[r²SCAN] BaGa2SiSe6 in P1, triclinic: computed minimum direct band gap = 2.82 eV [observed: BaGa2SiSe6 (alloy, R3): band gap 2.88 eV]
[r²SCAN+rVV10] FeCo4Al in C2/m, monoclinic: shear modulus = 104 GPa, Young's modulus of elasticity = 264 GPa
[r²SCAN] Mg3NiGa3 in P-62m, hexagonal: cell volume per atom = 18.0 Å^3/atom
[HSE06+D3] Cs2Cd2S3 in C2/m: ΔH_f = -1.06 eV atom⁻¹
[the study of doping limits (r²SCAN, against HSE06's band edges)] AgGeSiP3 in Cc: p-type doping limit relative to the valence band maximum = -0.26 eV
[r²SCAN] Sr2RhO3 in Immm, orthorhombic, boron interstitial defect (B_i): volume change on inserting one B atom = 14.2 Å^3, difference in total cell magnetic moment (with minus without one interstitial B atom) = 9 Bohr magnetons
[r²SCAN] Ba2ZnWO6 in Fm-3m, (111) surface (remark: may be polar): surface formation energy = 1.53 J/m^2
[r²SCAN] WGe2 in Pnma: minimum anti-site pair energy = 3.88 eV
[r²SCAN] PaCoAs in P3m1, trigonal: total magnetic moment per atom = 0.00 μB per atom
[r²SCAN] filled skutterudite BaOs4Sb12: bulk modulus = 107 GPa
[r²SCAN] Sm2Mo2C3 in C2/m (remark: 4f moments left out): total magnetic moment per atom = 0.00 μB per atom
[the study of adsorption in HSE06 (starting from r²SCAN's structures)] NdMgGa(0001) slab in P-62m, hexagonal: hybrid-DFT (HSE06) adsorption energy for *Cl = -3.405 eV
[DD-r²SCANH with spin-orbit coupling] ordered InAs0.5P0.5 in P-4m2, tetragonal: computed E_gap = 0.82 eV
[r²SCAN] ordered Hf1.5Zr0.5N in C2/m, monoclinic, fluorine interstitial defect (F_i): binding energy of a single interstitial F atom = 3.71 eV, volume change on inserting one F atom = 6.7 Å^3, difference in total cell magnetic moment (with minus without one interstitial F atom) = 0.00 Bohr magnetons
[r²SCAN+U] CuNbO3F(010) slab in P-1, triclinic: surface formation energy = 0.52 J/m^2
[HSE] CaCN2 in R-3m, rhombohedral: ΔH_f = -0.90 eV atom⁻¹ [observed: formation enthalpy -351 kJ/mol, or -0.9095 eV/atom (powder, 298 K, quoted from Barin's thermochemical tables)]
[r²SCAN+rVV10] KLi6TaO6 in R-3m, rhombohedral: cell volume per atom = 9.9 Å^3/atom
[r²SCAN] V3Ru4Si(12-38) slab in R-3m, rhombohedral: surface formation energy = 2.66 J/m^2
[HSE] SrGa2O4 in Ama2, orthorhombic: computed minimum direct band gap = 4.53 eV, computed band gap with SOC = 4.53 eV, density = 4.67 g/cm3, signed distance to the hull of all other phases (positive above) = 25 meV/atom [observed: SrGa2O4 (phase not stated): optical gap 4.7 eV (optical absorption)]
[r²SCAN+U] MgMo2O4 in Fd-3m, cubic, neutral molybdenum vacancy (VMo), Mo-rich conditions: formation energy = 2.74 eV
[r²SCAN] hexagonal ZrRuAs: bulk modulus = 201 GPa
[optB88-vdW] 2H-TaSe2 in P63/mmc: interlayer slip barrier per unit area = 2.07 meV/Å², interlayer sliding barrier (at the harder gap if there are two) = 2.07 meV/Å²
[r²SCANh] In26AsN27 in F-43m, cubic: ΔH_f = -0.05 eV atom⁻¹
[r²SCAN] MgIn2GeN4 in I-42m, tetragonal, hydrogen interstitial defect (H_i) (remark: may include the filling of a band): binding energy of a single interstitial H atom = -1.13 eV